Simulation summary

r2SCAN run on NaInSe2 (P-3m1) finished: κl,avg (300 K) = 2.028 W/(m K), lattice thermal conductivity κ⊥ (normal to c) at 300 K = 2.402 W/(m K), lattice thermal conductivity κL along c at 300 K = 1.280 W/(m K), lattice thermal conductivity (κxx + κyy + κzz)/3 at 300 K with one isotope per element = 2.039 W/(m K)
PET-OMAD-S (machine-learned potential) run on GaAlN2 (R-3m), at 6 GPa finished: κl,avg (300 K) = 21.41 W/(m K), lattice thermal conductivity κ⊥ (normal to c) at 300 K = 22.22 W/(m K), lattice thermal conductivity κL along c at 300 K = 19.78 W/(m K), lattice thermal conductivity (κxx + κyy + κzz)/3 at 300 K with one isotope per element = 21.57 W/(m K)
PET-OMAD-S (machine-learned potential) run on LiO (P-6m2), at 8 GPa finished: κl,avg (300 K) = 10.30 W/(m K), lattice thermal conductivity κ⊥ (normal to c) at 300 K = 8.802 W/(m K), lattice thermal conductivity κL along c at 300 K = 13.30 W/(m K), lattice thermal conductivity (κxx + κyy + κzz)/3 at 300 K with one isotope per element = 10.38 W/(m K)
PBEsol run on ordered Ge0.25Si0.75 (P-4m2), at 6 GPa (remark: doubtful) finished: κl,avg (300 K) = 57.05 W/(m K), lattice thermal conductivity κ⊥ (normal to c) at 300 K = 61.22 W/(m K), lattice thermal conductivity κL along c at 300 K = 48.70 W/(m K), lattice thermal conductivity (κxx + κyy + κzz)/3 at 300 K with one isotope per element = 63.53 W/(m K); vs experiment: Ge0.25Si0.75 (alloy, amorphous): thermal conductivity = 0.76 W/(m K) (298 K, cross-plane, sputtered film), thermal conductivity = 0.76 W/(m K) (film, differential 3-omega)
PET-OMat-S (machine-learned potential) run on MgCN2 (R-3m) finished: κl,avg (300 K) = 18.08 W/(m K), lattice thermal conductivity (κxx + κyy + κzz)/3 at 300 K with one isotope per element = 18.53 W/(m K)
PET-MAD-S 1.6 (machine-learned potential) run on Ba3SeTe2 (P-3m1) finished: κl,avg (300 K) = 3.913 W/(m K), lattice thermal conductivity κ⊥ (normal to c) at 300 K = 3.883 W/(m K), lattice thermal conductivity κL along c at 300 K = 3.971 W/(m K), lattice thermal conductivity (κxx + κyy + κzz)/3 at 300 K with one isotope per element = 3.974 W/(m K)
PET-MAD-S 1.6 (machine-learned potential) run on MoN2 (P-6m2), at 2.5 GPa finished: κl,avg (300 K) = 205.1 W/(m K), lattice thermal conductivity κ⊥ (normal to c) at 300 K = 200.1 W/(m K), lattice thermal conductivity κL along c at 300 K = 215.2 W/(m K), lattice thermal conductivity (κxx + κyy + κzz)/3 at 300 K with one isotope per element = 281.6 W/(m K)
PET-OMat-S (machine-learned potential) run on zinc-blende GaSb (F-43m), at 3 GPa finished: κl,avg (300 K) = 25.91 W/(m K), lattice thermal conductivity (κxx + κyy + κzz)/3 at 300 K with one isotope per element = 26.68 W/(m K); vs experiment: GaSb (zincblende, F-43m) at ambient pressure: thermal conductivity = 0.33 W/(cm K)
PET-OMat-S (machine-learned potential) run on polar orthorhombic ZrO2 finished: κl,avg (300 K) = 6.526 W/(m K), lattice thermal conductivity (κxx + κyy + κzz)/3 at 300 K with one isotope per element = 6.573 W/(m K); vs experiment: ZrO2 (phase not stated): thermal conductivity = 2 W/(m K) (ceramic, stabilised)
PET-OMat-S+D3(BJ) (machine-learned potential) run on MgTe (Fm-3m), (111) plane strained biaxially by +1.5% finished: κl,avg (300 K) = 5.434 W/(m K), lattice thermal conductivity κ⊥ (normal to c) at 300 K = 5.284 W/(m K), lattice thermal conductivity κL along c at 300 K = 5.735 W/(m K), lattice thermal conductivity (κxx + κyy + κzz)/3 at 300 K with one isotope per element = 5.549 W/(m K)
PET-OMat-S (machine-learned potential) run on 8H-SiC (P63mc), at 5 GPa finished: κl,avg (300 K) = 365.1 W/(m K), lattice thermal conductivity κ⊥ (normal to c) at 300 K = 416.6 W/(m K), lattice thermal conductivity κL along c at 300 K = 262.2 W/(m K), lattice thermal conductivity (κxx + κyy + κzz)/3 at 300 K with one isotope per element = 413.6 W/(m K); vs experiment: SiC (4H, P63mc) at ambient pressure: thermal conductivity = 4.9 W/(cm K) (300 K), thermal conductivity = 345 W/(m K) (single crystal, along c, 300 K, semi-insulating); SiC (hexagonal α, P63mc) at ambient pressure: thermal conductivity = 490 W/(m K) (single crystal, in the basal plane, 298 K)
r2SCAN run on AgMg2GaSe4 (I-42m) (remark: doubtful) finished: κl,avg (300 K) = 2.712 W/(m K), lattice thermal conductivity κ⊥ (normal to c) at 300 K = 2.752 W/(m K), lattice thermal conductivity κL along c at 300 K = 2.631 W/(m K), lattice thermal conductivity (κxx + κyy + κzz)/3 at 300 K with one isotope per element = 2.755 W/(m K)
r2SCAN run on ordered Mg0.5Zn0.5O (P3m1), (4+4) SL finished: κl,avg (300 K) = 30.21 W/(m K), lattice thermal conductivity κ⊥ (normal to c) at 300 K = 38.85 W/(m K), lattice thermal conductivity κL along c at 300 K = 12.92 W/(m K), lattice thermal conductivity (κxx + κyy + κzz)/3 at 300 K with one isotope per element = 32.96 W/(m K)
r2SCAN run on MgZn3S2Se2 (P3m1) (remark: doubtful) finished: κl,avg (300 K) = 12.95 W/(m K), lattice thermal conductivity κL along c at 300 K = 9.799 W/(m K), lattice thermal conductivity (κxx + κyy + κzz)/3 at 300 K with one isotope per element = 13.53 W/(m K)
PET-MAD-S 1.6 (machine-learned potential) run on wurtzite GaN (P6_3mc), (11-20) plane strained biaxially by +2% finished: κl,avg (300 K) = 174.5 W/(m K), lattice thermal conductivity κ⊥ (normal to c) at 300 K = 177.9 W/(m K), lattice thermal conductivity κL along c at 300 K = 167.7 W/(m K), lattice thermal conductivity (κxx + κyy + κzz)/3 at 300 K with one isotope per element = 234.7 W/(m K); vs experiment: GaN (P63mc): thermal conductivity = 200 W/(m K) (single crystal, 1e+18 carriers per cm³, in the basal plane, 298 K, n-type, laser flash); unstrained GaN (wurtzite, P63mc): thermal conductivity = 2.25 W/(cm K), or 225 W/(m K) (300 K), thermal conductivity = 225 W/(m K) (along c, low defect density, natural isotopes)
PET-OMat-S (machine-learned potential) run on Sr2ZnN2 (C2/m) finished: κl,avg (300 K) = 2.157 W/(m K), lattice thermal conductivity (κxx + κyy + κzz)/3 at 300 K with one isotope per element = 2.166 W/(m K)
PET-OMat-S (machine-learned potential) run on B3 BeSe, under +3% shear between [001] and [110] finished: κl,avg (300 K) = 102.4 W/(m K), lattice thermal conductivity (κxx + κyy + κzz)/3 at 300 K with one isotope per element = 244.3 W/(m K)
PET-OMat-S (machine-learned potential) run on AgInSSe (I212121) finished: κl,avg (300 K) = 1.097 W/(m K), lattice thermal conductivity (κxx + κyy + κzz)/3 at 300 K with one isotope per element = 1.100 W/(m K)
PBEsol run on SrTiO3 (P2_1/m) (remark: doubtful) finished: κl,avg (300 K) = 5.450 W/(m K), lattice thermal conductivity (κxx + κyy + κzz)/3 at 300 K with one isotope per element = 5.464 W/(m K); vs experiment: SrTiO3 (cubic, Pm-3m): thermal conductivity = 12 W/(m K)
PET-OMAD-S (machine-learned potential) run on GaB2P3 (P3m1) (remark: doubtful: the cell isn't fully relaxed) finished: κl,avg (300 K) = 64.67 W/(m K), lattice thermal conductivity κ⊥ (normal to c) at 300 K = 78.35 W/(m K), lattice thermal conductivity κL along c at 300 K = 37.30 W/(m K), lattice thermal conductivity (κxx + κyy + κzz)/3 at 300 K with one isotope per element = 69.03 W/(m K)
PET-MAD-S 1.6 (machine-learned potential) run on YNbO4 (I4_1/amd) finished: κl,avg (300 K) = 3.716 W/(m K), lattice thermal conductivity κ⊥ (normal to c) at 300 K = 3.272 W/(m K), lattice thermal conductivity κL along c at 300 K = 4.604 W/(m K), lattice thermal conductivity (κxx + κyy + κzz)/3 at 300 K with one isotope per element = 3.718 W/(m K)
PET-OMAD-S (machine-learned potential) run on CuSi2P3 (Imm2), at 12 GPa finished: κl,avg (300 K) = 17.00 W/(m K), lattice thermal conductivity (κxx + κyy + κzz)/3 at 300 K with one isotope per element = 17.22 W/(m K)
PET-OMAD-S (machine-learned potential) run on InAlO3 (R3m), +1.5% uniaxial deformation along [11-20] finished: κl,avg (300 K) = 23.69 W/(m K), lattice thermal conductivity κ⊥ (normal to c) at 300 K = 25.39 W/(m K), lattice thermal conductivity κL along c at 300 K = 20.28 W/(m K), lattice thermal conductivity (κxx + κyy + κzz)/3 at 300 K with one isotope per element = 23.73 W/(m K)
PBEsol run on zinc-blende CdSe finished: κl,avg (300 K) = 8.981 W/(m K), lattice thermal conductivity (κxx + κyy + κzz)/3 at 300 K with one isotope per element = 9.318 W/(m K); vs experiment: CdSe (P63mc): thermal conductivity = 4.53 W/(m K) (295 K)